Calculated properties

r2SCAN+U predicts that Mn₂O₆ScTa (space group P1, triclinic) has a net magnetic moment μ of 0.00 μB per atom.

In the lab, AgO3Ta (R3c) shows a volume of 12.10 Å³/atom (diffraction). DFT-HSE06 predicts that AgO₃Ta (space group R3̄c, rhombohedral) has a V/N of 12.2 Å3/atom.

DFT-r2SCAN gives the (0001) surface of Ir2CuB (space group P63/mmc) (slab: large) a r2SCAN-calculated adsorption energy E_ads for H₂O of -0.58 eV and a r2SCAN-calculated adsorption energy E_ads for NH₃ of -1.23 eV.

r2SCAN+rVV10 gives the (100) NTe₃Y₃ surface (space group Pnma, orthorhombic) an ionisation energy of 5.02 eV.

DFT-r2SCAN gives a neutral W vacancy in O₁₂TaWY₅ (space group P1̄, triclinic) (μ_W at the W-rich limit) an energy of formation of 0.77 eV.

DFT-HSE06 predicts that AlFeN₂ (space group I4̄2d, tetragonal) has a theoretical smallest direct gap of 3.46 eV.

DFT-r2SCAN gives CuLu₅Pd₂ (space group I4/mcm, tetragonal) a net magnetic moment μ of 0.00 μB per atom.

r2SCAN+rVV10 gives As₄K₅ (space group C2, monoclinic) a V/N of 36.3 Å3/atom.

DFT-HSE06 predicts that GeIn₂K₂Se₆ (space group Cc, monoclinic) has a theoretical smallest direct gap of 2.12 eV and a theoretical band gap including spin-orbit coupling of 2.05 eV.

DFT-r2SCAN predicts that Hf₁₁N₁₅ (space group C2/m, monoclinic) (remark: the magnetic order is undecided) has a net magnetic moment μ of 0.04 μB per atom.

Experimentally, Li3NbO4 (C2/m) has a volume of 9.39 Å³/atom (20 K, diffraction). DFT-r2SCAN predicts that Li₃NbO₄ (space group Pnma, orthorhombic) has a V/N of 11.6 Å3/atom.

DFT-PBEsol gives GaGe₃Sb₃TeTi₄ (space group P4̄m2, tetragonal) a density of 7.29 g/cc, a ΔE vs. competing phases of 12 meV/atom and a Fermi-level density of states of 0.49 per eV per atom.

DFT-HSE06 gives LuO₄Pu (space group R3̄m, rhombohedral) a theoretical smallest direct gap of 2.96 eV.

the study of adsorption in the RPA (on RPBE's orbitals and r2SCAN's structures) gives the (112) ordered Mg₀.₅Zn₀.₅Se surface (space group P4̄m2, tetragonal) (sites: 1) a RPA adsorption energy of CO of -0.38 eV.

DFT-HSE06 gives Ca₂O₆SrW (space group R3, rhombohedral) a clamped-ion dielectric permittivity ε(∞) of 3.73, a frequency of the lowest Γ-point optical mode of 65 cm-1 and a maximum zone-center phonon frequency with LO-TO splitting of 837 cm-1.

DFT-r2SCAN predicts that a neutral O vacancy in NaLiAl2O4 (space group P2/m) has a change in net magnetic moment per vacancy of 0.00 Bohr magnetons.